DFT results

Task: estimate the LDA result for CuInCr4Se8 (copper indium chromium selenide) [F-43m] (parallel spin configuration).
Answer: volume 20.5 A^3/atom

Q: What does r2SCAN give for CuGeNS [R3m]?
A: The volume is 20.2 A^3/atom.

Task: estimate the r2SCAN result for Fe2Ni9Ge [P4/mmm].
Answer: bulk elastic modulus 212 GPa

Task: estimate the MACE-MPA-0 (machine-learned potential) result for Mg6O5Se [C2/m].
Answer: bulk elastic modulus 112 GPa

Q: What does MACE-MPA-0 (machine-learned potential) give for intermetallic Ta3NbW2Ag2 [Pmm2] (remark: doubtful: it relaxed to a cell whose proportions differ from the given one's by over 8%; without LO-TO splitting)?
A: The ω_max(Γ) is 180 cm⁻¹.

Q: What does HSE06 give for In2AsAl2P5 [I-4m2]?
A: The mean density of states in a window of roughly ±0.2 eV centred on E_F is 0.077 states/eV per atom.

Task: estimate the TPSS result for B19 PtV (pressure: 5 GPa).
Answer: mean density of states in a window of roughly ±0.2 eV centred on E_F 0.974 states/eV per atom and average Fermi velocity 3.246 10⁵ m/s

Task: estimate the OFR2 result for intermetallic Pt3In2 [P6_3/mmc].
Answer: mean density of states in a window of roughly ±0.4 eV centred on E_F 0.224 states/eV per atom

Task: estimate the r2SCAN+rVV10 result for CSe2 [P6_3/mmc].
Answer: ΔE_f 1.66 eV/atom

Task: estimate the LDA result for Mn3Ge (manganese germanide) [P6_3/mmc] (pressure: 4 GPa).
Answer: mean density of states in a window of roughly ±0.2 eV centred on E_F 1.472 states/eV per atom, spin polarization around the Fermi energy 51.25 % and largest atomic spin magnetic moment 1.160 Bohr magnetons
As measured, Mn3Ge (P63/mmc) has an ordered moment of 2.5 μB (for Mn, roughly, at 100 K, by neutron diffraction, on a powder).

Q: What does PET-OMAD-S (machine-learned potential) give for Cu2ZnGeTe4 [I-4] (+0.5% uniaxial strain along [001])?
A: The strain energy is 0.083 meV/atom and the longitudinal stress in uniaxial tension (+) or compression (−) is 0.198 GPa.

Task: estimate the BEEF-vdW result for intermetallic Co4ZnGa3 [P4/mmm].
Answer: volume 12.0 A^3/atom

Q: What does MACE-MPA-0 (machine-learned potential) give for SrCu2GeS4 [I-42m] (remark: doubtful: it relaxed to a cell whose proportions differ from the given one's by over 8%)?
A: The ΔE_f is -0.76 eV/atom.

Q: What does revPBE0 give for CdZn3S3Se [Pmm2]?
A: The calculated direct band gap is 3.329 eV.

Q: What does LDA give for monoclinic Y2O3 [C2/m] (pressure: 5 GPa) (remark: doubtful)?
A: The harmonic mean of the directional hole effective masses is 1.329 m_e.

Q: What does r2SCAN give for Mg2Ge3ZnS6 [P2/m] (at 9 GPa)?
A: The volume is 16.6 A^3/atom.

Q: What does HSE06 give for intermetallic NbAu4 [I4/m]?
A: The ΔE_f is 0.01 eV/atom.

Task: estimate the OFR2 result for intermetallic Ti4Mn3Pd [P4/mmm] (remark: doubtful: it includes the strain energy of another functional's geometry).
Answer: ΔE_f -0.36 eV/atom

Q: What does r2SCAN+D3(BJ) give for CTe2 [Pnma]?
A: The ΔE_f is 1.12 eV/atom.

Q: What does r2SCAN give for Hf3Zr3PtSb2 (hafnium zirconium platinum antimonide) [P-62m] ((11-20) in-plane biaxial strain of +1%, no out-of-plane cell relaxation)?
A: The mean density of states in a window of roughly ±0.2 eV centred on E_F is 0.582 states/eV per atom, the strain energy is 3.889 meV/atom and the mean in-plane stress σ_∥ (positive = tensile) is 2.833 GPa.

Task: estimate the PBEsol result for ScO2 [C2/m] (+2.4% biaxial strain in the (001) plane).
Answer: harmonic mean of the directional hole effective masses 1.560 m_e and mean in-plane stress σ_∥ (positive = tensile) 6.429 GPa

Task: estimate the r2SCAN result for BaLi2HfSe4 (barium lithium hafnium selenide) [I-42m].
Answer: volume 27.3 A^3/atom

Q: What does r2SCANh give for ordered Mg0.5Cd0.5Se [I-42d] (fixed MgHgSe2 cell)?
A: The calculated direct band gap is 2.647 eV.

Task: estimate the PBEsol result for M-type TaLuO4 [C2/c] (+0.5% biaxial strain parallel to (001)).
Answer: volume 11.8 A^3/atom
In experiments on unstrained TaLuO4 (P2/c), the volume is 11.92 Å³/atom (diffraction).